First-principles data

BEEF-vdW gives Mo_Pt in Cr3Si-type Nb3Pt (site fraction 1/8) (remark: doubtful: it includes the strain energy of another functional's geometry) a substitution energy of 1.01 eV.
DFT-r2SCAN predicts that the Ni-Cu-Al compound NiCu2Al (I-4m2) has a density of states within about 0.2 eV of the Fermi level of 0.418 states/eV per atom and a mean Fermi velocity of 6.768 10⁵ m/s.
DFT-PBEsol gives Ba4Sr2N3H3 (C2/m) (remark: doubtful) a mean electron mass of 0.53 electron masses.
mBEEF predicts that Zn_Au (next to 9 Au and 1 In) in Au-In compound Au5In (P4/mmm) (site fraction 1/20) (remark: doubtful: it includes the strain energy of another functional's geometry) has a substitution energy of -0.31 eV.
DFT-HSE06 predicts that a (101) slab of titanium nickel silicide (TiNi2Si3) (I4/mmm) (11.0 Å thick film) (remark: doubtful: it includes the strain energy of another functional's geometry) has a surface energy of 1.98 J/m².
DFT (LDA) gives the Mg-Co-Ir-Sn compound Mg4Co3IrSn4 (I-42m) a net moment of 0.03 μB per atom.
DFT-PBEsol gives a free-standing 2D crystal of platinum palladium selenide (Pt2PdSe6) (P-31m) (2-layer-thick film) an electron affinity of 4.84 eV.
PET-OMat-S (machine-learned potential) gives neutral V_Zr in La-Zr-Pd compound LaZrPd6 (P4/mmm) (32-site supercell, all Δμ = 0 relative to the elemental phases) a defect formation energy of 4.28 eV.
DFT-r2SCAN gives a (100) slab of Pd-Au-In compound Pd4AuIn (C2/m) (12.6 Å thick film) a surface energy of 1.56 J/m².
DFT-r2SCAN predicts that a (100) slab of Sr-Ag-Ga compound Sr2Ag2Ga (C2/c) (10.0 Å thick film) has a work function of 2.43 eV.
As measured, undoped BiBr (C2/m) has a band gap of 0.26 eV (4.2 K, scanning tunnelling spectroscopy away from step edges). HSE06+D3(BJ) predicts that Pb_Bi (site 1 of 4) in bismuth monobromide (BiBr) (P-1) (site fraction 1/16) has a computed widest gap near the Fermi level of 0.505 eV, a computed gap between filled and empty levels of 0.505 eV, a net spin moment of the cell of 1 μB and a largest spin moment on one atom of 0.331 μB.
DFT-HSE06 gives a (001) slab of Cr-Pd compound CrPd4 (I4/m) (7.7 Å thick film) (remark: not the ground state) a density of states within about 0.2 eV of the Fermi level of 0.385 states/eV per atom, a spin polarisation near the Fermi level of 52.84 % and a largest spin moment on one atom of 3.828 μB.